Rb2PdC2 (P-3m1): calculated and measured properties

Direct gap
- calculated, DFT (PBEsol): 1.50 eV
- calculated, GW (G0W0@HSE06): 2.80 eV
- calculated, GW (G0W0@LDA): 2.15 eV
- calculated, AM05: 1.53 eV
- calculated, HSE06 hybrid DFT: 2.42 eV
- calculated, DFT (PBE): 1.54 eV
- calculated, GW (G0W0@PBE): 2.12 eV
- calculated, DFT-LDA: 1.51 eV
- calculated, r2SCAN meta-GGA: 1.69 eV
- calculated, rMGGAC: 1.76 eV
- calculated, r2SCAN+rVV10: 1.70 eV
- calculated, rSCAN: 1.69 eV
- calculated, PW91: 1.54 eV
- calculated, HSE06@PBE: 2.52 eV
- experiment: 2.77 eV (smallest direct gap, powder, diffuse reflectance)

Volume
- calculated, PET-OMat-S+D3(BJ) (machine-learned potential): 26.25 Å³/atom
- calculated, DFT (PBEsol): 25.77 Å³/atom
- calculated, PET-MAD-S 1.6+D3(BJ) (machine-learned potential): 25.59 Å³/atom
- calculated, DFT-LDA: 24.39 Å³/atom
- calculated, PET-OMAD-S+D3(BJ) (machine-learned potential): 24.52 Å³/atom
- calculated, PET-OMAD-S (machine-learned potential): 25.77 Å³/atom
- calculated, r2SCAN+rVV10: 25.84 Å³/atom
- calculated, r2SCAN meta-GGA: 26.46 Å³/atom
- calculated, rSCAN: 26.45 Å³/atom
- calculated, MACE-MPA-0 (machine-learned potential): 25.68 Å³/atom
- calculated, AM05: 26.5 Å³/atom
- calculated, HSE06 hybrid DFT: 26.89 Å³/atom
- calculated, DFT (PBE): 27.31 Å³/atom
- calculated, PET-OMat-S (machine-learned potential): 27.35 Å³/atom
- experiment: 26.30 Å³/atom (diffraction)

Lattice constant c
- calculated, r2SCAN meta-GGA: 5.264 Å
- calculated, DFT-LDA: 5.193 Å
- calculated, DFT (PBEsol): 5.234 Å
- calculated, DFT (PBE): 5.291 Å
- calculated, HSE06 hybrid DFT: 5.282 Å
- experiment: 5.299 Å (4 K, neutron powder diffraction)
- experiment: 5.293 Å (295 K, synchrotron powder diffraction)